Simulation summary

HSE06 run on β-Ag8SnSe6 (remark: it relaxed far from the starting structure) finished: volume = 23.6 Å³ per atom [expt.: volume = 22.80 Å³/atom (diffraction)]
PBE+D3 run on bcc V finished: volume = 12.8 Å³ per atom [expt.: volume = 13.82 Å³/atom (diffraction)]
PBEsol run on cubic CsPbCl3 [Pm-3m] finished: volume = 35.5 Å³ per atom [expt.: volume = 35.22 Å³/atom (diffraction)]
HSE06 run on tetragonal CaWO4 finished: volume = 13.1 Å³ per atom [expt.: volume = 13.03 Å³/atom (diffraction)]
B3LYP run on alpha-BiB3O6 [C2] (remark: it relaxed far from the starting structure) finished: volume = 12.3 Å³ per atom [expt.: volume = 11.13 Å³/atom (diffraction)]
vdW-DF3-opt2 run on monazite NdPO4 finished: volume = 12.2 Å³ per atom [expt.: volume = 12.14 Å³/atom (diffraction)]
r2SCAN0 run on Ag2MoI4O14 [C2/c, monoclinic] finished: volume = 14.7 Å³ per atom [expt.: volume = 14.80 Å³/atom (293 K, diffraction)]
optB86b-vdW run on V2GeC [P6_3/mmc, hexagonal] finished: volume = 11.7 Å³ per atom